First-principles data

Sn6SSe3Te2 (C2/m)
functional: DFT-PBEsol
enthalpy of formation: -0.37 eV/atom

Nb4C3N (Pm-3m)
functional: DFT-r2SCAN
calculated E_gap: 0.00 eV

NaInBr4 (P3m1), -1.5% uniaxial strain along [11-20]
functional: PBE+D3(BJ)
unit cell dimension a: 4.156 Å
cell length c: 11.13 Å
D_calc: 4.610 g/cm^3
mean distance to the closest neighbouring atom: 2.867 Å
shortest center-to-vertex distance in the Br coordination polyhedron: 2.825 Å
longest center-to-vertex distance in the Br coordination polyhedron: 3.336 Å

ordered In0.5Al0.5N (R3m), at 3 GPa
functional: WC
mean atomic volume: 12.9 Å3/atom

BaPbZr2O6 (P4/mmm)
functional: PET-OMat-S+D3(BJ) (machine-learned potential)
B_0: 158 GPa

InAlO3 (Pm-3m)
functional: DFT-PBE
D_calc: 6.139 g/cm^3
mean distance to the closest neighbouring atom: 2.012 Å
unit cell dimension a: 3.717 Å
average distance from the In site to its 12 nearest neighbors: 2.628 Å

BiScO3 (R3c)
functional: DFT-PBEsol
remark: doubtful: it includes the strain energy of another functional's geometry
enthalpy of formation: -2.50 eV/atom

PdPb2 (I4/mcm), at 1 GPa
functional: DFT-r2SCAN
mean atomic volume: 23.2 Å3/atom
measured: PdPb2 (I4/mcm) at ambient pressure: volume 22.95 Å³/atom (diffraction)